DFT results

Mn₂GeO₆ in P2₁, no. 4; DFT-r2SCAN; largest local moment 2.42 Bohr magnetons; saturation magnetic polarisation Js 0.00 T; ferromagnetic stabilization energy relative to the lowest competing magnetic order -38 meV per magnetic atom
TlMnO₂(OH)·H₂O in C2, no. 5; r2SCAN+U+rVV10; largest local moment 2.56 Bohr magnetons; saturation magnetic polarisation Js 0.00 T; ferromagnetic stabilization energy relative to the lowest competing magnetic order -1 meV per magnetic atom
Sr₄CuZnW₂O₁₂ in P4/m, no. 83; DFT-r2SCAN; largest local moment 0.71 Bohr magnetons; saturation magnetic polarisation Js 0.00 T; ferromagnetic stabilization energy relative to the lowest competing magnetic order -2 meV per magnetic atom
LiFeAsO₄ in Imma, no. 74; r2SCAN+U; largest local moment 3.47 Bohr magnetons; saturation magnetic polarisation Js 0.00 T; ferromagnetic stabilization energy relative to the lowest competing magnetic order -13 meV per magnetic atom
L21 Co₂MnGa; DFT-r2SCAN; largest local moment 2.95 Bohr magnetons; saturation magnetic polarisation Js 1.12 T; magnitude of the spin polarisation of the Fermi-level density of states 19 %; ferromagnetic stabilization energy relative to the lowest competing magnetic order 26 meV per magnetic atom [measured: ordered moment = 3 μB (L21, for Mn), saturation moment per atom = 1.02 μB]
MnPdO₂ in C2/m, no. 12; DFT-r2SCAN; largest local moment 3.12 Bohr magnetons; saturation magnetic polarisation Js 0.00 T; magnitude of the spin polarisation of the Fermi-level density of states 0.0 %; ferromagnetic stabilization energy relative to the lowest competing magnetic order -27 meV per magnetic atom
NiMnO(PO4) in C2/c; r2SCAN+U; largest local moment 3.41 Bohr magnetons; saturation magnetic polarisation Js 0.27 T; ferromagnetic stabilization energy relative to the lowest competing magnetic order -9 meV per magnetic atom
quaternary Heusler CrFeCoGa in F4̄3m, no. 216; DFT-r2SCAN; largest local moment 2.43 Bohr magnetons; saturation magnetic polarisation Js 0.48 T; magnitude of the spin polarisation of the Fermi-level density of states 71 %; ferromagnetic stabilization energy relative to the lowest competing magnetic order -168 meV per magnetic atom [measured: saturation moment per atom = 0.5175 μB (cubic quaternary Heusler, LiMgPdSn type, 8 K, magnetisation isotherm)]
Sr₂MnP₂ in P4/nmm, no. 129; DFT-r2SCAN; largest local moment 3.83 Bohr magnetons; saturation magnetic polarisation Js 0.00 T; magnitude of the spin polarisation of the Fermi-level density of states 0.0 %; ferromagnetic stabilization energy relative to the lowest competing magnetic order -307 meV per magnetic atom
K₂NiMnO₄ in I4̄, no. 82; DFT-r2SCAN; largest local moment 2.65 Bohr magnetons; saturation magnetic polarisation Js 0.10 T; magnitude of the spin polarisation of the Fermi-level density of states 100 %
TiVOsSi in F4̄3m, no. 216; DFT-PBE; largest local moment 1.82 Bohr magnetons; saturation magnetic polarisation Js 0.00 T; ferromagnetic stabilization energy relative to the lowest competing magnetic order -37.4 meV per magnetic atom
LuTl₂ in I4/mmm, no. 139; DFT-r2SCAN; largest local moment 0.17 Bohr magnetons; saturation magnetic polarisation Js 0.05 T; magnitude of the spin polarisation of the Fermi-level density of states 19 %; ferromagnetic stabilization energy relative to the lowest competing magnetic order 12 meV per magnetic atom
pyrochlore Y₂V₂O₇; DFT-r2SCAN (remark: the magnetic order is undecided); largest local moment 0.81 Bohr magnetons
CoF₂ in I4̄2d, no. 122; r2SCAN+U; largest local moment 2.53 Bohr magnetons; saturation magnetic polarisation Js 0.00 T; ferromagnetic stabilization energy relative to the lowest competing magnetic order -23 meV per magnetic atom [measured: CoF2 (rutile, P42/mnm): ordered moment = 2.57 μB (powder, for Co, neutron diffraction)]
CrSCl in Pnma; DFT-PBE; largest local moment 2.70 Bohr magnetons; saturation magnetic polarisation Js 0.00 T; ferromagnetic stabilization energy relative to the lowest competing magnetic order -4 meV per magnetic atom
TiF₂ in P4₂/mnm, no. 136; r2SCAN+U; largest local moment 1.39 Bohr magnetons; saturation magnetic polarisation Js 0.00 T; ferromagnetic stabilization energy relative to the lowest competing magnetic order -3.2 meV per magnetic atom
LiMnWCl6 in R3; r2SCAN+U (remark: the magnetic order is undecided); largest local moment 4.49 Bohr magnetons; saturation magnetic polarisation Js 0.11 T; ferromagnetic stabilization energy relative to the lowest competing magnetic order -5 meV per magnetic atom
MnSiO₄ in Cmmm, no. 65; r2SCAN+U; largest local moment 2.51 Bohr magnetons; saturation magnetic polarisation Js 0.00 T; ferromagnetic stabilization energy relative to the lowest competing magnetic order -16 meV per magnetic atom
Fe₃Al₂Cr₃O₁₂ in R3, no. 146; DFT-r2SCAN; largest local moment 3.83 Bohr magnetons; saturation magnetic polarisation Js 0.49 T; ferromagnetic stabilization energy relative to the lowest competing magnetic order -163 meV per magnetic atom
VW₂O₆ in P4₂/mnm, no. 136; r2SCAN+U; largest local moment 1.61 Bohr magnetons; saturation magnetic polarisation Js 0.58 T; ferromagnetic stabilization energy relative to the lowest competing magnetic order 8.7 meV per magnetic atom
KCrWF₇ in Cm, no. 8; r2SCAN+U; largest local moment 2.29 Bohr magnetons; saturation magnetic polarisation Js 0.00 T; ferromagnetic stabilization energy relative to the lowest competing magnetic order -34 meV per magnetic atom
KPdMoF₆ in P4/nmm, no. 129; r2SCAN+U; largest local moment 1.72 Bohr magnetons; saturation magnetic polarisation Js 0.00 T
CrPS₄ in C2/m, no. 12; DFT-PBE; largest local moment 2.62 Bohr magnetons; saturation magnetic polarisation Js 0.24 T; ferromagnetic stabilization energy relative to the lowest competing magnetic order 0.0 meV per magnetic atom
CrCl₂ in P4/mbm, no. 127; DFT-r2SCAN; largest local moment 3.37 Bohr magnetons; saturation magnetic polarisation Js 0.00 T; ferromagnetic stabilization energy relative to the lowest competing magnetic order -19 meV per magnetic atom [measured: CrCl2 (distorted rutile, Pnnm): ordered moment = 3.86 μB (for Cr)]
Cs₃CuCl₅ in P1̄, no. 2; r2SCAN+rVV10 (remark: the magnetic order is undecided); largest local moment 0.58 Bohr magnetons; saturation magnetic polarisation Js 0.04 T; ferromagnetic stabilization energy relative to the lowest competing magnetic order 0.0 meV per magnetic atom
NiMo₂O₇ in R3̄, no. 148; DFT-r2SCAN (remark: the magnetic order is undecided); largest local moment 1.64 Bohr magnetons; saturation magnetic polarisation Js 0.13 T; ferromagnetic stabilization energy relative to the lowest competing magnetic order 0.0 meV per magnetic atom
LiTiP₂S₆ in P312, no. 149; r2SCAN+rVV10; largest local moment 0.75 Bohr magnetons; saturation magnetic polarisation Js 0.00 T; ferromagnetic stabilization energy relative to the lowest competing magnetic order -1 meV per magnetic atom
LiNiPd2 in Cmmm; DFT-r2SCAN; largest local moment 0.84 Bohr magnetons; saturation magnetic polarisation Js 0.25 T; magnitude of the spin polarisation of the Fermi-level density of states 56 %; ferromagnetic stabilization energy relative to the lowest competing magnetic order 32.7 meV per magnetic atom
Ba₃ZnMn₂O₆ in C2, no. 5; DFT-r2SCAN; largest local moment 3.62 Bohr magnetons; saturation magnetic polarisation Js 0.00 T; ferromagnetic stabilization energy relative to the lowest competing magnetic order -85 meV per magnetic atom
MnTc₂N₃ in P4/mmm, no. 123; DFT-r2SCAN; largest local moment 2.83 Bohr magnetons; saturation magnetic polarisation Js 0.00 T; magnitude of the spin polarisation of the Fermi-level density of states 0.0 %; ferromagnetic stabilization energy relative to the lowest competing magnetic order -9 meV per magnetic atom
LaBeAl in P6̄m2, no. 187; DFT-PBE; largest local moment 0.07 Bohr magnetons; saturation magnetic polarisation Js 0.06 T; magnitude of the spin polarisation of the Fermi-level density of states 31 %; ferromagnetic stabilization energy relative to the lowest competing magnetic order 6 meV per magnetic atom
Ca₂Bi in P6̄2m, no. 189; r2SCAN+rVV10; largest local moment 0.20 Bohr magnetons; saturation magnetic polarisation Js 0.12 T; magnitude of the spin polarisation of the Fermi-level density of states 98 %; ferromagnetic stabilization energy relative to the lowest competing magnetic order 84.6 meV per magnetic atom